DFT results

PBEsol gives tetragonal CeCuOS in P4/nmm a lattice constant a of 3.838 Å and a lattice constant c of 8.327 Å. When it is measured, a = 3.923, c = 8.348 Å (diffraction).

r2SCAN gives InSbSe2 in R-3m an energy of formation of -0.3 eV/atom.

MACE-MPA-0+D3(BJ) (machine-learned potential) gives the (100) surface of BaSr2O3 in Immm (7.4 Å film) a surface energy of 1.1 J/m2.

PET-OMat-S (machine-learned potential) predicts that rhombohedral TiMoC in R3m (remark: doubtful: the cell is unstable against strain in DFT) has a shear modulus (Hill average) of 49.27 GPa, a Young's modulus (Hill average) of 136.8 GPa, an elastic constant C11 of 338.9 GPa, an elastic constant C12 of 125.7 GPa, an elastic constant C13 of 155.2 GPa and an elastic constant C33 of 286.6 GPa.

r2SCAN gives the point defect Ta_{Al} in ScAlO3 perovskite in Pnma (25% Ta) a calculated widest gap near the Fermi level of 3.603 eV and a calculated gap between filled and empty levels of 0.521 eV.

r2SCAN predicts that tetragonal CdPbP2 in I-42d has a bulk modulus of 56 GPa.

PBEsol+DMFT predicts that a slab cut parallel to the (10-10) plane of Ta2Nb (about 12 Å thick ({211} on the underlying cubic axes), with V for the outermost Ta) has a calculated band gap of 0.0 eV.

r2SCAN predicts that the (100) surface of LiAuS2 in C2/m (10.1 Å film) has an electron affinity of 5.4 eV.